Calculated properties

At the LDA level, CdZn4SeTe4 in R3m shows a m_h* (harmonic average over directions) of 0.179 m0. According to HSE06, tetragonal SrSnO3 in I4/mcm has an a-axis length of 5.676 Å, a length of lattice vector c of 8.217 Å, a density of 6.382 g/cm³, an average nearest-neighbor distance of 2.160 Å and a mean separation ⟨d⟩ between strontium and its 8 closest neighbors of 2.718 Å. Measurements on SrSnO3 (perovskite, Pnma) find a density of 6.434 g/cm³ (from unit-cell volume). According to r2SCAN+SOC, Bi-site As (As_Bi) in BaPd4BiP2 in P4/mmm (1 out of 4) (remark: doubtful: it includes the strain energy of another functional's geometry) has an energy of substitution of -0.24 eV. At the optB88-vdW level, a neutral Mo interstitial (Mo_i) in TaMoS2Se2 in P3m1 (supercell size: 36 atoms) (remark: doubtful: the cells may differ in a second way, such as a distortion that only some of them made, so their differences needn't come from the stated change) shows an electronic DOS in a window of about ±0.4 eV centered on the Fermi energy of 0.430 states/eV per atom. According to r²SCAN, Zr5S2 in P-1 has an a-axis length of 6.184 Å, a unit-cell parameter b of 6.441 Å and a length of lattice vector c of 7.618 Å. According to PET-MAD-S 1.6 (machine-learned potential), NaMg2InSe4 in I-42m has a lowest zone-center optical phonon frequency (negative if imaginary) of 66.80 cm^-1. At the r²SCAN level, B-site Co (Co_B) in wurtzite boron monophosphide (1 out of 24) shows an energy of substitution of 2.71 eV. According to PBEsol, Cd5Se2STe2 in Imm2 has a ΔE_f of -0.48 eV/atom. At the PBEsol level, Np4As3P in Im-3m shows a calculated energy gap of 0.00 eV. At the HSE06 level, the (010) RbVCl6 surface in C2/m (10.3 Å thin film) shows an ionization potential of 8.11 eV. According to rVV10, a neutral Pt antisite on the Te site (Pt_Te) (site 2 of 2) in Pt2Se3Te in P3m1 (supercell size: 36 atoms) (remark: doubtful: the average over energy may be far from the value at the Fermi level itself, and can even change the other way) has an electronic DOS in a window of about ±0.4 eV centered on the Fermi energy of 0.308 states/eV per atom. According to r²SCAN, Sc2BiSbO8 in Immm has a polycrystalline transverse sound velocity of 3.779 km/s and a Θ_D (elastic) of 542.9 K. According to PBEsol, AgInTe2 (silver indium ditelluride) in I-42d has a V/N of 33.0 Å³ per atom. Measurements on AgInTe2 (I-42d) find a volume of 33.02 Å³/atom (diffraction). At the r2SCAN+SOC level, WMo9 in P4/mmm (remark: doubtful: it includes the strain energy of another functional's geometry) shows a ΔE_f of 0.00 eV/atom. At the r²SCAN level, a neutral Ru antisite on the Ga site (Ru_Ga) in ZrRuPdGa in I-4m2 (supercell size: 32 atoms) shows an average outward displacement of the defect's nearest neighbors of -0.025 Å and a maximum atomic displacement in the host lattice of 0.200 Å. According to PBEsol, Si-site Se (Se_Si) in thortveitite-type lutetium disilicate (1 out of 6) has an energy of substitution of 7.41 eV. According to rev-vdW-DF2, the (11-20) Hf3TiP4 surface in P3m1 (9.0 Å thin film) has a vacuum work function of 4.35 eV. At the r²SCAN level, ScVFe4 in F-43m (remark: doubtful) shows an electronic DOS in a window of about ±0.4 eV centered on the Fermi energy of 0.740 states/eV per atom, a spin polarization near the Fermi level of -39.05 % and a maximum atom-resolved spin moment of 2.658 μ_B. At the HSE03 level, the (100) ScZr2Fe surface in Pnma (9.4 Å thin film) (remark: doubtful: it includes the strain energy of another functional's geometry) shows a γ_surf of 1.66 J m-2. According to rVV10, the (001) surface of TiTaSn in I4/mmm (14.6 Å film) has an electronic DOS in a window of about ±0.2 eV centered on the Fermi energy of 0.619 states/eV per atom. According to SCAN+rVV10, Pb-site Ag (Ag_Pb) in Na2PbI4 in Cmmm (1 out of 4) has a calculated width of the largest electronic gap close to E_F of 2.660 eV and a calculated electronic gap between occupied and empty levels of 0.000 eV. At the r2SCAN-L level, Cs2RbI3 in Immm (remark: doubtful: it includes the strain energy of another functional's geometry) shows a ΔE_f of -1.81 eV/atom. According to rVV10, a neutral H interstitial in PdTe4 in P-1 (30-atom cell, Pd-rich) has a formation energy of 0.55 eV. At the MS1 level, Zn3CdSi4As8 in C2 shows a m_h* (harmonic average over directions) of 0.210 m0. At the PBEsol+DMFT level, the (110) surface of TiIrO4 in I41md (4.6 Å film) shows a calculated energy gap of 0.00 eV. At the OFR2 level, a neutral Nb antisite on the Hf site (Nb_Hf) (site 3 of 3) in Hf3Nb3TiC7 in Cm (42-atom supercell, elemental reference states) (remark: doubtful: it includes the strain energy of another functional's geometry) shows a formation energy of 0.89 eV. According to SevenNet-0 (machine-learned potential), Te-site As (As_Te) (4-fold site) in TaTe2Br2 in C2/m (1 out of 16) (remark: doubtful: it includes the strain energy of another functional's geometry) has an energy of substitution of 0.13 eV. At the r²SCAN level, Sn2Ge3 in C2/m (remark: doubtful: the average over energy may be far from the value at the Fermi level itself, and can even change the other way) shows an electronic DOS in a window of about ±0.4 eV centered on the Fermi energy of 0.078 states/eV per atom. At the MS0 level, Ti-site vanadium in Ti3FeAl3Si2 in P-62m (11.1% V doping) shows an electronic DOS in a window of about ±0.4 eV centered on the Fermi energy of 0.682 states/eV per atom. According to PBEsol, the (10-10) Ca2Pd3Sb surface in P6_3/mmc (14.5 Å thin film) has an electronic DOS in a window of about ±0.2 eV centered on the Fermi energy of 0.524 states/eV per atom. According to MS-B86bl, a neutral missing As atom (V_As) in Cs2K2HgAs2 in R-3m (supercell size: 28 atoms) (remark: doubtful: the moment doesn't fit the electron count, so bands are partly filled on this k-mesh) has a net spin magnetic moment per cell of 0.750 μ_B and a maximum atom-resolved spin moment of 0.016 μ_B. At the PBEsol level, the (100) CrRh2Co surface in I4/mmm (7.4 Å thin film) (remark: doubtful) shows a vacuum work function of 4.88 eV.